r²SCAN predicts that InMnAgTe3 (space group No. 8) has a volume of 33.2 Å³/atom. GGA-PBE gives natisite-type VLi2SiO5 a volume of 10.3 Å³/atom. In the lab, VLi2SiO5 (P4/nmm) shows a volume of 9.98 Å³/atom (293 K, diffraction). r²SCAN+rVV10 gives HgNa2S2 (space group No. 139) a volume of 25.3 Å³/atom. r²SCAN gives SrMo6S8 (space group R-3) a volume of 19.4 Å³/atom. Experiment gives SrMo6S8 (R-3) a volume of 18.84 Å³/atom (diffraction). GGA-PBE predicts that NiSc4As (space group No. 97) has a volume of 20.0 Å³/atom. r²SCAN+rVV10 gives TlBiSe2 (space group R-3m) a volume of 29.5 Å³/atom. GGA-PBE predicts that Ni2YB2C (space group No. 139) has a volume of 10.9 Å³/atom. r²SCAN+U gives IrMnK2O6 (space group No. 225) a volume of 11.6 Å³/atom.